Simulation summary

GGA-PBEsol predicts that the indium aluminum antimonide In2Al3Sb5 in No. 119 has a formation energy from the elements of -0.08 eV/atom. HSE predicts that Zr3Mo in P4/nmm has a volume of 21.1 Å3/atom. GGA-PBEsol gives intermetallic HfTaAl4 in No. 216 (remark: without LO-TO splitting) an ω_max(Γ) of 536 cm⁻¹. r²SCAN gives ZnSe (zinc monoselenide) (uniaxial strain ε = +3% along [110]) a volume of 23.0 Å3/atom. In experiments on unstrained ZnSe (F-43m), the volume is 22.76 Å³/atom (diffraction). LDA gives Cs2HgClBr3 in Immm a hole conductivity effective mass (directional harmonic mean) of 0.597 m_0, a G_Hill of 6.30 GPa, an isotropic Young's modulus in the Voigt–Reuss–Hill (VRH) scheme of 17.29 GPa, a Poisson's ratio ν_H in the Hill approximation of 0.372 and a v_L (polycrystal) of 2.495 km s⁻¹. HSE predicts that the barium silver cadmium arsenide Ba3Ag2Cd2As4 in No. 164 (lattice parameters set to Ba3Au2Cd2As4 values) has a min. optical phonon freq. at Γ (imag. as negative) of 36.30 cm⁻¹. r²SCAN predicts that Sc2CAs in No. 194 has a formation energy from the elements of -1.03 eV/atom. optB86b-vdW gives Al5P2Sb3 in No. 119 an average electron effective mass of 0.20 m_0. HISS predicts that CaAl2S4 in I422 (remark: without LO-TO splitting) has an ω_max(Γ) of 535 cm⁻¹. HSE12s predicts that the rhodium bismuth selenide RhBiSe in No. 198 (under 10 GPa pressure) (remark: without LO-TO splitting) has an ω_max(Γ) of 272 cm⁻¹. HSE predicts that the ruthenium germanide Ru3Ge2 in No. 164 has a density of states within about 0.2 eV of the Fermi energy of 0.911 states/eV per atom. HSE gives Au2CuAl in Cmmm a computed band gap of 0.00 eV. PET-OMAD-S (machine-learned potential) predicts that Ba2Te2Se3S in No. 42 (remark: doubtful: the cell and its end members may not have kept one structure) has a formation energy referenced to the P4mm phases of BaTeSe2 and BaTeS2 of 5.688 meV atom⁻¹. r2SCAN-L gives the mercury cadmium telluride HgCdTe2 in No. 8 a volume of 36.0 Å3/atom. r²SCAN gives intermetallic MnFe2In in No. 225 a density of states within about 0.2 eV of the Fermi energy of 0.846 states/eV per atom, a mean Fermi velocity ⟨v_F⟩ of 2.974 10⁵ m/s, a degree of spin polarisation around E_F of -34.95 % and a largest atomic spin magnetic moment of 4.082 μB. PET-OMat-S (machine-learned potential) predicts that CuGa2PSe2 in No. 119 (remark: without LO-TO splitting) has an ω_max(Γ) of 340 cm⁻¹.